Calculations on Li3SbO4 in #139 with PBE+D3(BJ) yield a calculated smallest direct gap of 2.422 eV.
With PBEsol, we obtain for platinum at the copper position in C16 Al2Cu (12.5% Pt-doped) a density of states within about 0.4 eV of the Fermi level of 0.356 states/eV per atom.
Calculations on a neutral nitrogen self-interstitial in GaAl5N3As3 in #156 (48-atom supercell, referenced to the pure elements) with PBE+rVV10L (remark: doubtful: it includes the strain energy of another functional's geometry) yield a formation energy of 2.16 eV.
Calculations on arsenic at the silicon position in CaF2-type CoSi2 (1-in-16 replacement) with PBEsol (remark: doubtful: it includes the strain energy of another functional's geometry) yield a substitution energy of 0.79 eV.
Measurements on TiAl (P4/mmm) find a formation enthalpy of -72.7 kJ/mol. Calculations on γ-TiAl with PBEsol (remark: doubtful: it includes the strain energy of another functional's geometry) yield a formation energy of -0.41 eV/atom.
With PBEsol, we obtain for KSnAs(10-10) in #186 (10.7 Å slab) a surface energy of 0.60 J/m2.
Calculations on phosphorus at the tellurium position (next to 3 Ga) in ordered In0.25Ga0.75Te0.5Se0.5 in #156 (1-in-8 replacement) with PBE+D3(BJ) yield a lattice constant a of 3.951 Å, a lattice constant c of 16.14 Å, a mean distance from the doped site to its 3 nearest neighbours of 2.341 Å and a change in volume per atom of -3.093 %.
Calculations on a neutral tin-site vacancy (site 6 of 6) in ordered Sn0.75Ge0.25O2 in #25 (24-atom simulation cell) with PW91 yield a calculated widest gap near the Fermi level of 0.499 eV and a calculated gap between filled and empty levels of 0.000 eV.